Computed values

Task: estimate the optB88-vdW result for the Ca₅Au₄Ge(110) surface (space group #123) (5.0 Å film) (remark: doubtful).
Answer: average DOS within approximately ±0.2 eV of the Fermi level 0.566 states/eV per atom

Q: What does optB88-vdW give for the LaFe₂C₂(010) surface (space group #70) (8.5 Å film)?
A: The average DOS within approximately ±0.2 eV of the Fermi level is 0.530 states/eV per atom.

Q: What does LDA give for the TiVW(100) surface (space group #129) (10.8 Å film) (remark: doubtful: it includes the strain energy of another functional's geometry)?
A: The E_surf is 2.80 J/m².

Task: estimate the AM05 result for Ta substituting for Yb (3-fold site) in Yb5Cu2Cd (space group Fmmm) (1 in 20) (remark: doubtful: it includes the strain energy of another functional's geometry).
Answer: substitutional energy 2.89 eV

Task: estimate the MACE-MPA-0 (machine-learned potential) result for Re₂WNi₁₂ (space group #87).
Answer: second-order elastic constant C44 149.4 GPa, maximum phonon frequency at Γ (simulation cell) 261.7 cm⁻¹, mixing energy relative to ReNi₄ and WNi₄ in the I4/m structure -8.741 meV per atom, VRH Poisson's ratio 0.298, polycrystalline longitudinal sound velocity 5.792 km s⁻¹ and polycrystalline shear wave velocity 3.105 km s⁻¹

Task: estimate the r2SCAN+SOC result for La₂RhGe (space group #38).
Answer: average DOS within approximately ±0.4 eV of the Fermi level 0.745 states/eV per atom

Experiment gives AgAlO2 (Pna21) a band gap of 2.95 eV (powder).
Task: estimate the r²SCAN result for 2H-AgAlO₂.
Answer: calculated max. energy gap near E_F 1.908 eV and calculated ε(lowest unoccupied) − ε(highest occupied) 1.908 eV

Q: What does r²SCAN give for the Ba₂IrO₄(100) surface (space group #139) (10.0 Å film)?
A: The E_surf is 1.06 J/m².

Q: What does MACE-MPA-0 (machine-learned potential) give for RbAuO (space group #139)?
A: The K_0 is 29 GPa.

Q: What does MACE-MPA-0 (machine-learned potential) give for V_Al× in Ti₆Al₂N (space group #225) (36-atom cell, from the pure elements)?
A: The formation energy is 3.36 eV.

Q: What does r²SCAN give for FeCo₄Ni₃ (space group #160)?
A: The heat of formation is 0.00 eV per atom.

Q: What does PBEsol give for L12 ScGa₃ (remark: doubtful)?
A: The average DOS within approximately ±0.4 eV of the Fermi level is 0.346 states/eV per atom.

Task: estimate the r²SCAN result for ScNi₂Pt₂Au (space group #44).
Answer: volume 14.9 A^3/atom

Task: estimate the BEEF-vdW result for Zr₄GaPN₂ (space group #187).
Answer: average DOS within approximately ±0.2 eV of the Fermi level 0.307 states/eV per atom

Task: estimate the HSE06 result for the Hf₄TiN₅(110) surface (space group #87) (14.9 Å film) (remark: doubtful: it includes the strain energy of another functional's geometry).
Answer: E_surf 2.41 J/m²

Q: What does rVV10 give for Pb_In in Mg₂In₃GaO₈ (space group #166) (1 in 12) (remark: doubtful: the moment doesn't fit the electron count, so bands are partly filled on this k-mesh)?
A: The net spin magnetic moment per cell is 0.511 μB and the maximum spin magnetic moment on a single atom is 0.104 μB.